First-principles data

Compound	Space group	Case	lab value	Functional	Remark	Mean atomic volume [Å^3/atom]
ordered In₀.₇₅Ga₀.₂₅Te₀.₅Se₀.₅	C2, monoclinic	biaxially strained by +2.25% in the (010) plane	-	PBEsol	-	28.6
Cu₁₀ScSr	P6/mmm, hexagonal	under 8 GPa	-	CHGNet 0.3.0 (machine-learned potential)	-	13.8
hcp Re	P6₃/mmc, hexagonal	biaxially strained by +1.5% in the (0001) plane	unstrained Re (P63/mmc): volume 14.71 Å³/atom (diffraction)	LDA	-	14.6
tetragonal CuI	-	-	CuI (F-43m): volume 27.74 Å³/atom (diffraction)	PBE+D3(BJ)	-	24.9
WNbS₃Se	P3m1, trigonal	biaxially strained by +1.2% in the (0001) plane	-	GFN1-xTB (tight binding)	-	17.4
Ga₃Mn₆MgAs₃	P6̄m2, hexagonal	biaxially strained by +2.4% in the (0001) plane	-	PET-OMat-S (machine-learned potential)	-	14.9
GaAl4P5	R3m	+2% biaxial strain in the (0001) plane	-	GFN1-xTB (tight binding)	-	22.3
Ni₅Ru₃Ge₂Si₂	P3m1, trigonal	biaxially strained by +1.6% in the (0001) plane	-	MACE-MPA-0 (machine-learned potential)	-	12.4
ordered W₀.₅Mo₀.₅O₃	P4mm, tetragonal	biaxially strained by +2.4% in the (001) plane	-	PBE	-	14.8
ordered CrP₀.₅As₀.₅	Pmn2₁, orthorhombic	uniaxial [010] strain of +1%	-	MACE-MPA-0 (machine-learned potential)	-	13.5
ZrHf₂C₃	Cmcm, orthorhombic	biaxially strained by -0.8% in the (001) plane	-	PET-OMat-S (machine-learned potential)	-	12.5
ordered ZnS₀.₆Se₀.₂Te₀.₂	Imm2, orthorhombic	-	-	PET-OMat-S+D3(BJ) (machine-learned potential)	-	21.7
ordered Ge₀.₂Si₀.₈C	R3m, rhombohedral	-	-	PBE	-	10.8
Ni₅Pt₄Fe₃	Pmmm, orthorhombic	uniaxial [001] strain of +2.4%	-	EAM (force field)	-	12.0
CsZn4As3	P4/mmm	-	volume 23.08 Å³/atom (200 K, diffraction)	PBEsol	-	22.5
NbV₂N₃	P6̄, hexagonal	biaxially strained by +2.25% in the (0001) plane	-	r2SCAN	-	10.5
LuCo6Sn6	P6/mmm	-	-	PBE	-	16.4
B₂NAs	P4̄m2, tetragonal	biaxially strained by +0.5% in the (110) plane	-	GFN1-xTB (tight binding)	-	9.6
CdSiTe₂	P6̄m2, hexagonal	-	-	rev-vdW-DF2	-	32.6
Gd4CoAl	F-43m	-	-	PBE+U	-	25.6
TaMoIn6	P4/mmm	-	-	SevenNet-l3i5 (machine-learned potential)	-	20.7
ordered InP₀.₈As₀.₂	R3m, rhombohedral	-	-	GFN1-xTB (tight binding)	-	26.9
B2 RbI	-	biaxially strained by +2% in the (001) plane	unstrained RbI (Fm-3m): volume 49.21 Å³/atom (diffraction)	PET-MAD-S 1.6+D3(BJ) (machine-learned potential)	-	43.3
AuInO	Cmme, orthorhombic	-	-	PBE	-	21.8
ordered LiTa₀.₅Nb₀.₅O₃	R3, rhombohedral	uniaxial [11̄00] strain of +0.8%	-	PBEsol	-	10.6
CoCuSn2	P-6m2	-1% uniaxial strain along [11-20]	-	PET-MAD-S 1.6 (machine-learned potential)	-	17.6
LiBaP	P-62m	+2.4% biaxial strain in the (0001) plane	-	PBEsol	-	25.6
spinel MnCr2S4	Fd-3m	-	volume 18.45 Å³/atom (diffraction)	r2SCAN	not the ground state	18.6
MgAg2In	Fm-3m	-	-	PBE	-	19.3
Sc₂F₃Br₃	R3, rhombohedral	-	-	SevenNet-0+D3(BJ) (machine-learned potential)	-	22.9
MnNiF4	Cmmm	+0.75% biaxial strain in the (100) plane	-	PBEsol	-	11.9
PTaO₄	Cmcm, orthorhombic	-	-	PBE	-	11.3